Computed values

At the GAM level, Co1 Si1 Ta4 (I422) shows a volume per atom of 15.6 Å³/atom.
At the PBEsol level, CuAl2-type Ta2Ni (I4/mcm) (-1% biaxial strain in the (100) plane) shows a volume per atom of 15.1 Å³/atom. Experiment gives unstrained Ta2Ni (I4/mcm) a volume of 15.69 Å³/atom (diffraction).
At the HSE06 level, monoclinic BaBiO<sub>3</sub> (C2/m) shows a heat of formation of -1.78 eV/atom.
At the PBEsol level, Ag2 Cu1 Mg1 (I4/mmm) (biaxially strained by +1.2% in the (110) plane) (remark: without LO-TO splitting) shows a maximum zone-center phonon frequency (no LO-TO splitting) of 263 1/cm.